Computed values

Task: estimate the GLLB-SC result for Zn6S2Te3Se [P1].
Answer: directionally averaged hole effective mass (harmonic mean) 0.312 m₀

Q: What does r²SCAN give for Al4GaSb5 [I-4]?
A: The directionally averaged hole effective mass (harmonic mean) is 0.175 m₀, the Hill shear modulus is 32.78 GPa, the Young's modulus (Voigt–Reuss–Hill average) is 82.15 GPa, the elastic stiffness coefficient c11 is 92.96 GPa and the elastic stiffness coefficient c12 is 33.62 GPa.

Task: estimate the r²SCAN result for SrZrSe3 [Pnma] (-1% uniaxial strain along [001]).
Answer: cell volume per atom 26.2 Å3/atom

Task: estimate the HSE06 result for CaSn2Te3 [P-3m1] (+2% biaxial strain in the (0001) plane).
Answer: εzz (z normal to the (0001) plane) -1.890 %

Q: What does PBEsol give for CoPtZnO4 [Imma]?
A: The D(E) averaged from about 0.4 eV below to about 0.4 eV above EF is 0.547 states/eV per atom and the largest local magnetic moment (spin contribution) is 2.487 Bohr magnetons.

Task: estimate the r²SCAN result for Rh2HgGa [P42/mmc].
Answer: cell volume per atom 15.3 Å3/atom

In experiments on In6S7 (P21/m), a = 9.09, b = 3.887 Å (crystal structure determination, on the paper's own axes).
Q: What does r²SCAN give for In6S7 [P2_1/m] (uniaxial strain ε = -0.8% along [010])?
A: The unit-cell parameter a is 9.185 angstrom, the lattice parameter b is 3.877 angstrom, the c-axis lattice parameter is 17.43 angstrom, the density is 4.995 g/cm³, the average nearest-neighbor distance is 2.607 angstrom and the minimum first-shell coordination distance d_min of In is 2.538 angstrom.

Q: What does HSE06 give for B27-TiB (+2.4% equibiaxial strain in (010), other strain components zero)?
A: The D(E) averaged from about 0.2 eV below to about 0.2 eV above EF is 0.355 states/eV per atom, the E_strain is 20.80 meV/atom and the mean biaxial stress (tension positive) is 12.48 GPa.

Task: estimate the PBE+U result for GdFe9Ga4B [I4/mcm].
Answer: largest local magnetic moment (spin contribution) 7.020 Bohr magnetons

Q: What does r²SCAN give for Hg4SnSe2Te3 [R3m]?
A: The E_f is -0.13 eV/atom.

Q: What does r2SCAN+D3(BJ) give for elpasolite Cs2AgBiBr6 (3 GPa)?
A: The cell volume per atom is 32.7 Å3/atom.

Task: estimate the MACE-MPA-0 (machine-learned potential) result for Mg6Se5S [P-62m].
Answer: elastic stiffness coefficient c44 25.07 GPa, VRH Poisson's ratio 0.277, speed of sound (longitudinal, polycrystalline) 5.247 km/s, aggregate shear-wave velocity VS 2.914 km/s and θD^el 352.6 K